First-principles data

Task: estimate the rev-vdW-DF2 result for YTaO4 (I-4m2) (+2.4% biaxial strain in the (001) plane, other dimensions held).
Answer: computed band gap 2.3 eV
In experiments on YTaO4 (P2/c), the optical gap is 5.1 eV (at an unstated temperature, from absorption and luminescence, on a powder).

Task: estimate the WC result for GeZrO4 (Cmmm, #65) (+2% uniaxial strain along [010]).
Answer: average volume per atom 11 Å³/atom
As measured, unstrained GeZrO4 (I41/a) has a volume of 10.41 Å³/atom (diffraction).

Task: estimate the r2SCAN+rVV10 result for AgMgBO3 (P6_3/mmc, #194).
Answer: E_f -2.2 eV atom⁻¹

Q: What does SCAN give for ordered In0.2Al0.8P (R3m, #160) (-1% uniaxial strain along [0001])?
A: The hole conductivity effective mass (directional harmonic mean) is 0.389 m_0, the strain energy is 1.073 meV/atom and the σ_uniaxial (tensile > 0) is -1.529 GPa.

Task: estimate the MACE-MPA-0 (machine-learned potential) result for PbSrHf2O6 (Pmm2).
Answer: Voigt–Reuss–Hill shear modulus 69.60 GPa, Young's modulus E in the Hill approximation 180.6 GPa, Poisson's ratio (Voigt–Reuss–Hill average) 0.297, isotropic aggregate V_P 5.297 km s⁻¹, shear sound speed (polycrystalline) 2.844 km s⁻¹ and Debye temperature from elastic constants 388.3 K

Q: What does MACE-MPA-0 (machine-learned potential) give for Ru5GeSi2 (P2/m, #10)?
A: The bulk modulus K is 276 GPa.

Task: estimate the WC result for W2Mo2S7Se (Pm, #6).
Answer: hole conductivity effective mass (directional harmonic mean) 0.705 m_0

Q: What does DFT (PBE) give for fluorite hafnium oxide?
A: The C44 is 72.00 GPa, the Poisson's ratio (Voigt–Reuss–Hill average) is 0.294, the isotropic aggregate V_P is 6.192 km s⁻¹, the shear sound speed (polycrystalline) is 3.343 km s⁻¹ and the Debye temperature from elastic constants is 503.9 K.
When HfO2 (P21/c) is measured, the Debye temperature is 484 K (polycrystal, from elastic constants, from sonic-resonance elastic moduli). When HfO2 (phase not stated) is measured, the Poisson's ratio is 0.2.

Q: What does DFT (PBE) give for LiSrTiH6 (F-43m)?
A: The average volume per atom is 13 Å³/atom.

Q: What does DFT (PBEsol) give for the scandium yttrium nitride Sc4YN5 (I4/mmm, #139) (+0.5% uniaxial strain along [001])?
A: The DOS within ~0.2 eV of E_F is 0.029 states/eV per atom, the strain energy is 0.298 meV/atom and the σ_uniaxial (tensile > 0) is 1.766 GPa.

Q: What does PET-MAD-S 1.6 (machine-learned potential) give for TiNbAl6 (C2/m)?
A: The average volume per atom is 16 Å³/atom.

Task: estimate the AM05 result for the palladium nickel germanide PdNi3Ge4 (Pm, #6) (-2.4% uniaxial strain along [100]).
Answer: DOS within ~0.2 eV of E_F 0.344 states/eV per atom

Q: What does DFT-LDA give for WMoSe2Te2 (Cm, #8) (+2.4% uniaxial strain along [010])?
A: The hole conductivity effective mass (directional harmonic mean) is 1.191 m_0.

Task: estimate the DFT (PBE) result for rutile TiO2 (P42/mnm) (-1.2% uniaxial strain along [001]).
Answer: lowest ω_opt(Γ) (< 0 if imaginary) -50.12 cm⁻¹, mean high-frequency relative permittivity 7.837 and long-wavelength index of refraction (isotropic average) 2.799
When unstrained TiO2 (rutile, P42/mnm) is measured, the electronic permittivity is 7.3 (square of refractive index) and the refractive index is 2.62 (smaller of the two principal indices).

Q: What does PET-OMAD-S (machine-learned potential) give for VSi3C4 (P3m1, #156)?
A: The lowest ω_opt(Γ) (< 0 if imaginary) is 76.39 cm⁻¹.

Task: estimate the DFT (PBEsol) result for LuScSi2O7 (C2/c, #15) (C2 order with 33% unlike pairs).
Answer: hole conductivity effective mass (directional harmonic mean) 2.912 m_0

Task: estimate the DFT-LDA result for Ge3C (C2/m).
Answer: DOS within ~0.2 eV of E_F 0.074 states/eV per atom

Task: estimate the DFT (PBEsol) result for α-GeTe (R3m).
Answer: average volume per atom 26 Å³/atom
Experiment gives GeTe (Fm-3m) a volume of 27.16 Å³/atom (diffraction).

Q: What does DFT (PBE) give for Co5Pd3Si2Ge2 (Pmm2, #25) (at 4.5 GPa)?
A: The a is 3.955 Å, the lattice parameter b is 5.210 Å, the unit-cell parameter c is 7.187 Å, the crystallographic density D_x is 9.143 g/cc, the mean distance to the closest neighbouring atom is 2.359 Å and the minimum first-shell distance around Co is 2.201 Å.

Task: estimate the PW91 result for L1₂-ordered Pt3Ag.
Answer: bulk modulus K 196 GPa

Q: What does HSE06@PBE give for ZnHf2O5 (Cmcm)?
A: The computed band gap is 5.8 eV.

Q: What does DFT (PBE) give for Nb4SiCN2 (C2/m) (+3% biaxial strain in the (001) plane)?
A: The longest C bond length in the first coordination shell is 2.295 Å and the lattice strain perpendicular to the (001) planes is -2.084 %.

Q: What does DFT (PBE) give for PtS (P42/mmc) (+1.5% biaxial strain in the (001) plane, other dimensions held)?
A: The lowest ω_opt(Γ) (< 0 if imaginary) is 101.8 cm⁻¹.

Task: estimate the PBE+D3(BJ) result for gallium arsenide (Fm-3m, #225) (on the lattice of InAs).
Answer: bulk modulus K 27 GPa
When unstrained GaAs (F-43m) is measured, the bulk modulus is 75.4 GPa (298 K, adiabatic).